Simulation summary

1. CsKAgTlCl6 (space group P4/nmm, no. 129): GGA-PBEsol V/N 28 A^3/atom
2. silica (space group I4_1/amd, no. 141): revPBE V/N 9 A^3/atom [expt.: SiO2 (P3221): volume = 12.58 Å³/atom (298 K, diffraction)]
3. LiZnAuSn (space group F-43m, no. 216): LDA V/N 17 A^3/atom
4. Pb3SnSeTe3 (space group P4/mmm, no. 123), +1% uniaxial strain along [110]: LDA V/N 31 A^3/atom
5. Sr2TiFeO6 (space group Fm-3m, no. 225), +3% uniaxial strain along [110]: GGA-PBEsol (remark: doubtful) V/N 11 A^3/atom
6. Ni4Ge8Si (space group I41/a): GGA-PBE V/N 17 A^3/atom
7. triiron aluminide (space group Fm-3m, no. 225): GGA-PBE V/N 12 A^3/atom
8. SrP2V2O8 (space group R-3, no. 148): PBE+U V/N 12 A^3/atom
9. Ba2ZnAs2 (space group Ibam, no. 72): GGA-PBEsol V/N 30 A^3/atom [expt.: volume = 30.14 Å³/atom (200 K, diffraction)]
10. RbLaS2 (space group R-3m), +2.4% biaxial strain in the (10-10) plane: r²SCAN V/N 32 A^3/atom [expt.: unstrained RbLaS2 (R-3m): volume = 30.54 Å³/atom (293 K, diffraction)]
11. Pb2CaTa3O9 (space group P4/mmm, no. 123), +0.5% biaxial strain in the (001) plane: GGA-PBEsol V/N 13 A^3/atom
12. LiAuO (space group Fddd), at 10 GPa: PET-MAD-S 1.6 (machine-learned potential) V/N 12 A^3/atom